1. VS2 (#64), two-dimensional structure, 1L nanosheet: mBEEF maximum site-projected spin moment 1.131 μB
2. LiAg3Ru2O6(010) surface (#12), thickness t = 8.9 Å: HSE12 maximum site-projected spin moment 0.948 μB
3. Bi2InFeO6 (#146): DFT-PBEsol maximum site-projected spin moment 3.920 μB
4. Sc3CrS6 (#148): r2SCAN+rVV10 maximum site-projected spin moment 2.810 μB
5. KCr5Se8 (#12), V_Cr^0 (site 2 of 3), 28-atom supercell: M06-SX (remark: doubtful: a reported test of magnetic order or of stability may not show what is said of it) maximum site-projected spin moment 3.393 μB
6. Ba3IrO6 (C2/m), (010) surface, 12.0 Å film: DFT-HSE06 (remark: not the ground state) maximum site-projected spin moment 1.451 μB
7. MnO (#166), -3.6% biaxial strain in the (0001) plane: DFT (LDA) maximum site-projected spin moment 4.531 μB [expt.: unstrained MnO (NaCl type, rhombohedrally distorted, R-3m): ordered moment 4.7 μB (for Mn)]
8. YVO3 (#62): DFT-HSE06 maximum site-projected spin moment 1.616 μB [expt.: ordered moment 1.6 μB (distorted perovskite, below 71 K, for V, neutron scattering)]
9. scheelite-type TmVO4(001) surface, thickness t = 5.5 Å: DFT-PBEsol maximum site-projected spin moment 1.802 μB
10. LaCmCl6 (#174): PBEsol+SOC maximum site-projected spin moment 6.480 μB, maximum absolute m_orb over all atomic sites 0.091 μB, enthalpy of mixing ΔH_mix relative to CmCl3 and LaCl3 in the P63/m structure 4.179 meV per atom
11. double perovskite Ca2NiWO6: vdW-DF-cx maximum site-projected spin moment 1.558 μB [expt.: ordered moment 1.94 μB (for Ni, at 10 K, by neutron diffraction, on a powder)]
12. Zn2VO4 (#12): DFT-HSE06 maximum site-projected spin moment 0.886 μB